Ag2ZnAsS4 in I-4, no. 82 was studied in PET-MAD-S 1.6 (machine-learned potential), where its volume per atom equals 22.2 Å³/atom.
Within r2SCAN, RuNi2Cu2Al5 in Amm2 is found to have a volume per atom of 12.5 Å³/atom.
Within HSE06, Y3CuZnAg in I4/mmm, no. 139 is found to have a volume per atom of 22.9 Å³/atom.
Sr3Pd6Sn3As2P in Fmm2, no. 42 was studied in PET-MAD-S 1.6 (machine-learned potential), where its volume per atom equals 21.5 Å³/atom.
Experimentally, Si (Fd-3m) has a volume of 20.02 Å³/atom (298 K, diffraction). diamond cubic Si in Fd-3m was studied in MACE-MPA-0 (machine-learned potential), where its volume per atom equals 20.4 Å³/atom.
Pb2SnMgS4 in P-1, no. 2 was studied in PET-OMAD-S (machine-learned potential), where its volume per atom equals 23.1 Å³/atom.
Sr2GeAs2 in P21/c, no. 14 was studied in r2SCAN, where its volume per atom equals 28.0 Å³/atom.
Within HSE06, Ta2Re2W3 in Cm, no. 8 is found to have a volume per atom of 16.0 Å³/atom.
Experimentally, MnNi3 (Pm-3m) has a volume of 11.60 Å³/atom (diffraction). Cu3Au-type MnNi3 was studied in OFR2, where its volume per atom equals 10.9 Å³/atom.
Rb2Hg4ScAlTe8 in P222, no. 16 was studied in vdW-DF2, where its volume per atom equals 42.5 Å³/atom.
Within r2SCAN, NiV2S4 in C2/m is found to have a volume per atom of 14.7 Å³/atom.
Within PBEsol, Cd4ZnSeTe4 in Cm, no. 8 is found to have a volume per atom of 31.5 Å³/atom.
Within r2SCAN, Mg2Cd3S3Se2 in R3m is found to have a volume per atom of 25.7 Å³/atom.
Within PBEsol, Ba2In5Ga3 in P-4m2, no. 115 is found to have a volume per atom of 26.3 Å³/atom.
Within SevenNet-l3i5 (machine-learned potential), BaRh2In in R-3m, no. 166 is found to have a volume per atom of 26.2 Å³/atom.
Within PBEsol, Cs2AgAuBr3Cl3 in Fmm2, no. 42 is found to have a volume per atom of 30.7 Å³/atom.
CdHg2STe2 in Cmc21, no. 36 was studied in r2SCAN, where its volume per atom equals 31.8 Å³/atom.
CsNaMg2Bi2 in P4mm, no. 99 was studied in r2SCAN, where its volume per atom equals 36.4 Å³/atom.
In experiments on Te (P3121), the volume is 34.00 Å³/atom (diffraction). Te in Pm-3m was studied in OFR2, where its volume per atom equals 31.4 Å³/atom.
Within PBEsol, Mo3WOs2Te8 in P1, no. 1 is found to have a volume per atom of 24.7 Å³/atom.
Within PBEsol, β1-Ni3Si is found to have a volume per atom of 10.4 Å³/atom.
LaCoAl in P21/c, no. 14 was studied in r2SCAN, where its volume per atom equals 21.1 Å³/atom.
Measurements on Rb2PdH4 (P42/mnm) find a volume of 20.60 Å³/atom (diffraction). Within PBEsol, Rb2PdH4 in I4/mmm, no. 139 is found to have a volume per atom of 20.7 Å³/atom.
Within SevenNet-0+D3(BJ) (machine-learned potential), As2OSeS in C2/m, no. 12 is found to have a volume per atom of 20.0 Å³/atom.